First-principles data

LDA gives a neutral missing vanadium atom (Va_V) (site 2 of 4) in trigonal TiTa3V8 in P3m1, #156 (36-atom cell) a N(E) within ~0.4 eV of EF of 1.222 states/eV per atom.
PET-MAD-S 1.6 (machine-learned potential) predicts that rhombohedral Sc4Ru2ZnGa in R-3m, #166 has an enthalpy of formation of -0.63 eV/atom.
HSE06 predicts that a (100)-oriented orthorhombic MoMn2B4 surface in Immm, #71 (6.0 Å film) has a N(E) within ~0.2 eV of EF of 0.302 states/eV per atom, a near-EF spin polarization of 12.38 % and a largest on-site spin moment of 3.363 μ_B.
SOGGA gives In substituting for Si (next to 6 Pd and 3 Sc) in ScHfPd4Si2 in Amm2 (1 in 8) a N(E) within ~0.4 eV of EF of 0.454 states/eV per atom.
HSE06 predicts that ruthenium-site tin (SnRu) in cubic Ru4Cu3O12 in Im-3, #204 (12.5% Sn) has a N(E) within ~0.4 eV of EF of 0.151 states/eV per atom.
BEEF-vdW predicts that a (010)-oriented orthorhombic Ta2Nb3Ru surface in Cmmm, #65 (20.4 Å film) has a N(E) within ~0.2 eV of EF of 0.818 states/eV per atom.
HSE06 gives a (010)-oriented monoclinic In5NP2As2 surface in Cm, #8 (6.1 Å film) a calculated minimum direct energy gap of 1.546 eV.
HSE06 predicts that rhombohedral ordered In0.25Al0.75P in R3m, #160 has a calculated width of the largest electronic gap close to EF of 1.868 eV and a calculated energy separation between the highest filled and lowest empty states of 1.868 eV.
rev-vdW-DF2 predicts that rhombohedral La3Pt2 in R-3, #148 has a N(E) within ~0.4 eV of EF of 0.936 states/eV per atom.
DD-r2SCANH gives a neutral S vacancy (site 2 of 3) in BeLa3CrS7 in P63 (24-atom cell) (remark: not the ground state; doubtful: the run may have ended in a false, metastable or unconverged electronic or spin state) a calculated width of the largest electronic gap close to EF of 1.245 eV, a calculated energy separation between the highest filled and lowest empty states of 1.245 eV, a cell spin magnetic moment of 6 μ_B and a largest on-site spin moment of 3.586 μ_B.
BEEF-vdW gives a (110)-oriented tetragonal Ti4Co5Ag surface in P4/mmm, #123 (6.3 Å film) a work function of 4.47 eV.
HSE06 predicts that trigonal BaCa2MgSi2O8 in P-3, #147 has a lattice parameter along the a axis of 5.437 angstrom, a c lattice constant of 6.812 angstrom, a density of 4.055 g/cm³, a mean nearest-neighbour distance of 1.832 angstrom and a Si–neighbour distance averaged over the 4 closest atoms of 1.633 angstrom. Experiment gives it a = 5.427, c = 6.795 Å (powder, X-ray and neutron Rietveld).
PBEsol gives tetragonal Pt4Ni3Ga in I4/mmm, #139 a lattice parameter along the a axis of 3.844 angstrom, a c lattice constant of 14.28 angstrom, a density of 16.16 g/cm³, a mean nearest-neighbour distance of 2.608 angstrom and a smallest interatomic separation of 2.599 angstrom.
PBEsol predicts that hexagonal Zr3Co2PdAl3 in P-62m, #189 (remark: without LO-TO splitting) has an ω_max(Γ) of 361 cm⁻¹.
HSE06 gives hexagonal MgSc5 in P-6m2, #187 a N(E) within ~0.4 eV of EF of 1.141 states/eV per atom.
MACE-MPA-0 (machine-learned potential) gives hexagonal LaPd3Ni2 in P6/mmm, #191 an atomic volume of 17.3 Å3/atom.
LDA gives tetragonal BaMnFeP2 in I-4m2, #119 a N(E) within ~0.4 eV of EF of 0.941 states/eV per atom, a near-EF spin polarization of -17.70 % and a largest on-site spin moment of 0.415 μ_B.
HSE06 gives vanadium-site iron (Fe_V) (site 4 of 4) in cubic V15Ru in Pm-3m, #221 (1 in 30) a N(E) within ~0.4 eV of EF of 1.039 states/eV per atom.
TM gives a neutral Cu vacancy (next to 8 Al and 2 Ir) in RuIrCu2Al8 in P422 (48-atom cell) a N(E) within ~0.4 eV of EF of 0.433 states/eV per atom.
HSE06+D3(BJ) gives MoWRe2S4Te4 in Cm an atomic volume of 19.8 Å3/atom.
r2SCAN+SOC predicts that tetragonal La2Ag4ZnGa3 in P-4m2, #115 has a N(E) within ~0.4 eV of EF of 0.601 states/eV per atom.
PBEsol predicts that tetragonal Cs2FeF4 in I4/mmm, #139 has a largest on-site spin moment of 3.443 μ_B.
HSE06 predicts that tantalum-site ruthenium (RuTa) in trigonal BaTa2O6 in P-31m, #162 (16.7% Ru) has a lattice parameter along the a axis of 5.319 angstrom, a c lattice constant of 5.705 angstrom, an average bond length at the dopant site (6 nearest neighbors) of 1.941 angstrom and a relative change in mean atomic volume of -0.808 %.
r²SCAN predicts that Au substituting for Cu in K2NaCuF6 in Fm-3m (1 in 4) has a cell spin magnetic moment of 4 μ_B and a largest on-site spin moment of 1.138 μ_B.
PET-OMAD-S (machine-learned potential) predicts that the (100) surface of Ag5Se2S in Imm2 (6.6 Å film) (remark: doubtful: the cells may differ in a second way, such as a distortion that only some of them made, so their differences needn't come from the stated change) has a specific surface energy of 0.26 J/m².
HSE06 gives tetragonal MgC2 in P42/mnm, #136 a lattice parameter along the a axis of 3.928 angstrom and a c lattice constant of 4.947 angstrom. Experiment gives MgC2 (P42/mnm) a = 3.934, c = 5.021 Å (powder, diffraction).
PBEsol predicts that gallium-site mercury (HgGa) (site 2 of 3) in rhombohedral MnGa in R-3m, #166 (1 in 13) (remark: doubtful) has a substitution energy of 1.20 eV.
rigid-ion Morse (force field) predicts that a (001)-oriented monoclinic Al2Ge2O7 surface in C2/c, #15 (4.6 Å film) has a specific surface energy of 2.07 J/m².
LAK gives triclinic Mg4Pb4Te3SSe4 in P1, #1 (remark: doubtful: it includes the strain energy of another functional's geometry) an enthalpy of formation of -0.80 eV/atom.
HSE06 gives a (10-10)-oriented trigonal BaZrPd2Sb2 surface in P-3m1, #164 (11.8 Å film) a work function of 4.12 eV.
HSE12s gives a (010)-oriented monoclinic Nb2CoSi2 surface in C2/m, #12 (3.7 Å film) a calculated energy gap of 0.00 eV.
HSE06 predicts that zinc-site indium (InZn) (site 2 of 2) in rhombohedral MgHgZn2Te4 in R3m, #160 (1 in 8) (remark: doubtful) has a calculated width of the largest electronic gap close to EF of 0.855 eV.